First-principles data

At the MACE-MPA-0 (machine-learned potential) level, WCuAl in #74 shows a heat of formation of -0.06 eV atom⁻¹.
According to HSE06, Ba2Zn2PSbO in Cm has a crystal density of 5.696 g cm⁻³, a mean nearest-neighbour distance of 2.427 Å, a cell parameter a of 12.43 Å, a unit cell dimension b of 4.195 Å, a unit-cell parameter c of 7.622 Å and a ∠(a, c) of the conventional cell of 122.6 °.
According to r2SCAN, Hf4MnFe3 in P4/mmm (at 2 GPa) has a near-Fermi-level density of states (DOS, window half-width ≈ 0.2 eV) of 0.399 states/eV per atom, a degree of spin polarisation around EF of -48.01 % and a largest on-site spin moment of 0.736 μ_B.
At the PBEsol level, V4Cr in #166 (-1% uniaxial strain parallel to [0001]) shows a calculated band gap Eg of 0.00 eV.
In experiments on PrTiGe (P4/nmm), the volume is 22.24 Å³/atom (diffraction). At the PBEsol level, PrTiGe in #129 shows an atomic volume of 21.1 Å3/atom.
According to evGW0@r2SCAN, CS2 in P42/mnm has a calculated smallest valence-to-conduction band gap at the same k-point of 5.861 eV.
According to MACE-MPA-0 (machine-learned potential), PtCu2Al3 in #164 has an atomic volume of 13.6 Å3/atom.
At the PBEsol level, Eu4Sb2O in I4/mmm (+2.4% biaxial strain in the (001) plane, other dimensions held) (remark: doubtful: the average over energy may be far from the value at the Fermi level itself, and can even change the other way) shows a near-Fermi-level density of states (DOS, window half-width ≈ 0.2 eV) of 1.117 states/eV per atom.